{"formula": "NbW2MoS8", "sg": "P3m1", "xc": "PBE", "remark": "doubtful: it includes the strain energy of another functional's geometry", "ΔE_f [eV/atom]": -0.86}
{"formula": "ordered Na0.5Li0.5TaS3", "sg": "R32", "case": "at 10 GPa", "xc": "PET-OMAD-S+D3(BJ) (machine-learned potential)", "cell volume per atom [A^3/atom]": 17.3}
{"formula": "MoSeTe", "sg": "P-6m2", "xc": "PBE+D3(BJ)", "ΔE_f [eV/atom]": -0.46}
{"formula": "ordered In1.5Ga0.5O3", "sg": "R3", "case": "[0001]–[11-20] shear strain: +2.25%", "xc": "PBE", "remark": "doubtful", "harmonic average of the effective mass of holes over crystal directions [m_e]": 1.682}
{"formula": "ordered Hf0.5Zr0.5CO4", "sg": "I-4m2", "case": "at 3 GPa", "xc": "PBE", "effective mass of electrons [m_e]": 1.66}
{"formula": "scheelite ThGeO4", "case": "under biaxial strain of -0.75% in the (001) plane", "xc": "r2SCAN", "cell volume per atom [A^3/atom]": 12.7, "measured": "unstrained ThGeO4 (I41/amd): volume 14.24 Å³/atom (diffraction)"}
{"formula": "gamma TiAl", "case": "-2% uniaxial deformation along [100]", "xc": "PBEsol", "density of electronic states g(E) within roughly 0.2 eV on either side of the Fermi level [states/eV per atom]": 0.898, "average v_F [10⁵ m/s]": 3.759, "strain energy E_s [meV/atom]": 4.064, "uniaxial stress σ (positive in tension) [GPa]": -3.592}
{"formula": "ordered ZnS0.2Te0.8", "sg": "R3m", "xc": "Stillinger-Weber (force field)", "bulk modulus B [GPa]": 69}
{"formula": "IrPt3Si4", "sg": "I4mm", "xc": "PBE", "ΔE_f [eV/atom]": -0.62}
{"formula": "WMoTeSe3", "sg": "P1", "xc": "optB88-vdW", "harmonic average of the effective mass of holes over crystal directions [m_e]": 1.061}
{"formula": "Cr3Ni20B6", "sg": "Fm-3m", "xc": "PBE", "ΔE_f [eV/atom]": -0.22}
{"formula": "W2MoSe9", "sg": "Cmmm", "xc": "LAK", "remark": "doubtful: it includes the strain energy of another functional's geometry", "ΔE_f [eV/atom]": 0.24}